- orthorhombic ErSi (Cmcm): PBE formation energy from the elements -0.82 eV atom⁻¹
- ThOSe (P4/nmm): HSE06 computed lowest direct bandgap 1.54 eV; vs measured: band gap 1.65 eV (single crystal, single-crystal optical absorption)
- Ag: PBE P-wave velocity 3.57 km s⁻¹, shear sound velocity 1.65 km s⁻¹, TD 209 K; vs measured: longitudinal speed of sound 3.6 km/s (approximate), transverse speed of sound 1590 m/s (from measured elastic properties), Debye temperature 225 K (bulk)
- inverse spinel MgIn2S4 (Imma): BEEF-vdW (remark: in the model cell's axes, which needn't be the real crystal's) elastic stiffness constant C11 111 GPa, elastic stiffness constant C12 29.5 GPa, elastic stiffness constant C13 54.3 GPa, elastic stiffness constant C33 82.5 GPa, elastic stiffness constant C44 37.4 GPa, elastic stiffness constant C66 13.9 GPa
- rock-salt CoO: r2SCANh (remark: in its own antiferromagnetic order) net spin moment 0.00 μB/atom
- Sr (Fm-3m): optB88-vdW length of lattice vector a 5.925 angstrom; vs measured: a = 6.08 Å (fcc)
- cubic Laves phase CeAl2: vdW-DF3-opt2 formation energy from the elements -0.45 eV atom⁻¹; vs measured: formation enthalpy -175.73 kJ/mol (298 K)
- MgCu2-type ScAl2: vdW-DF3-opt2 length of lattice vector a 7.543 angstrom; vs measured: a = 7.579 Å (MgCu2 type)
- Ni3S4 (Fd-3m): HSEsol length of lattice vector a 9.456 angstrom; vs measured: a = 9.48 Å
- trigonal TiBr2 (P-3m1): r2SCAN+rVV10 Ti spin moment 1.50 μB
- beta-K2SO4-type Tl2SeO4: PBE+D3 (remark: D3 may have made this false) computed bandgap energy 3.46 eV
- tetragonal Y2Fe14B (P42/mnm): r2SCAN+D3 P-wave velocity 6.08 km s⁻¹, shear sound velocity 3.40 km s⁻¹, TD 476 K; vs measured: Debye temperature 429 K (298 K)
- rock-salt RbF (Fm-3m): HSE06 computed bandgap energy 7.52 eV; vs measured: band gap 10.4 eV
- C16 Zr2Ni (I4/mcm): BEEF-vdW elastic stiffness constant C33 156 GPa, elastic stiffness constant C44 22.7 GPa, elastic stiffness constant C66 7.7 GPa; vs measured: C33 144.8 GPa (single crystal, 293 K), C44 23.99 GPa (single crystal, 293 K), C66 9.66 GPa (single crystal, 293 K)
- monoclinic Ba2V4Te3O18 (C2/c): LDA length of lattice vector a 19.579 angstrom, b 5.421 angstrom, cell parameter along the c axis 14.468 angstrom, ∠(a, c) 99.06 deg
- Sr-åkermanite (Sr2MgSi2O7): vdW-DF3-opt2 length of lattice vector a 8.023 angstrom, cell parameter along the c axis 5.163 angstrom; vs measured: a = 8.011, c = 5.164 Å (293 K, diffraction)
- antifluorite Be2B (Fm-3m): r2SCAN+D3 V/N 7.8 Å3/atom; vs measured: volume 8.49 Å³/atom (diffraction)
- B3 BeSe: HSEsol V/N 16.8 Å3/atom
- half-Heusler LaPdBi: PBE+D3 computed lowest direct bandgap 0.48 eV
- Heusler Rh2MnGe: PBE V/N 13.9 Å3/atom
- Pb5Ge3O11 (P3): vdW-DF2 computed bandgap energy 2.32 eV; vs measured: band gap 3.2 eV (single crystal, approximate)
- Sr2CaWO6 (P21/c): r2SCAN energy of cohesion 6.13 eV atom⁻¹
- sulvanite Cu3NbS4: LDA formation energy from the elements -0.62 eV atom⁻¹
- orthorhombic Ba2In2Se5 (Pbca): rev-vdW-DF2 formation energy from the elements -1.29 eV atom⁻¹